cubic Mg2Pb (dimagnesium plumbide) (Fm-3m), [110] axis strained uniaxially by -1% | EAM (force field) | softest optical mode frequency at q = 0 (negative if unstable) 155.3 cm^-1
scheelite RbO4I | DFT (PBE) | softest optical mode frequency at q = 0 (negative if unstable) 48.68 cm^-1 | average ε∞ 2.569 | n∞ (orientational average) 1.603 | linear birefringence (e-ray index minus o-ray index) 0.024 [experimental value: refractive index = 1.603 (powder, at 589 nm, in the basal plane, grain immersion in white light)]
titanium(IV) oxide-II, [001] axis strained uniaxially by +0.8% | DFT (PBEsol) | softest optical mode frequency at q = 0 (negative if unstable) 144.8 cm^-1 | average ε∞ 7.546 | n∞ (orientational average) 2.747 [experimental value: unstrained TiO2 (phase not stated): refractive index = 2.9 (at 488 nm, 298 K); unstrained TiO2 (rutile, P42/mnm): electronic permittivity = 7 (single crystal, direction not clearly stated)]
NiAs-type NiTe (P63/mmc), +1% biaxial strain in the (0001) plane | DFT (PBEsol) | softest optical mode frequency at q = 0 (negative if unstable) 88.56 cm^-1
wurtzite boron monophosphide, [11-20] axis strained uniaxially by -1.5% | DFT (PBE) | softest optical mode frequency at q = 0 (negative if unstable) 215.4 cm^-1
trigonal Zn8S3Se3Te2 (P3m1) | DFT-LDA | softest optical mode frequency at q = 0 (negative if unstable) 24.64 cm^-1
trigonal AlBNP (P3m1) | PW91 | softest optical mode frequency at q = 0 (negative if unstable) 186.3 cm^-1
CdHgSSe (P3m1), -1% biaxial strain in the (0001) plane | MACE-MPA-0 (machine-learned potential) | softest optical mode frequency at q = 0 (negative if unstable) 30.42 cm^-1
In5GaP5Sb (P3m1) | DFT (PBEsol) | softest optical mode frequency at q = 0 (negative if unstable) 25.06 cm^-1
trigonal MoW2S6 (P3m1), +3% (0001) biaxial strain, out-of-plane dimension fixed | PET-MAD-S 1.6+D3(BJ) (machine-learned potential) | softest optical mode frequency at q = 0 (negative if unstable) 19.69 cm^-1
anatase-type zirconium(IV) oxide, [001] axis strained uniaxially by -0.75% | DFT (PBEsol) | softest optical mode frequency at q = 0 (negative if unstable) 129.7 cm^-1 | average ε∞ 4.480 | n∞ (orientational average) 2.117 | linear birefringence (e-ray index minus o-ray index) -0.047 [experimental value: unstrained ZrO2 (baddeleyite, P21/c): size of the birefringence = 0.07 (single crystal, at 589 nm); unstrained ZrO2 (phase not stated): electronic permittivity = 4.8 (refractive index squared), refractive index = 2.19 (average index)]
cubic In2O (diindium monoxide) (Pn-3m) | DFT (PBEsol) | softest optical mode frequency at q = 0 (negative if unstable) -85.93 cm^-1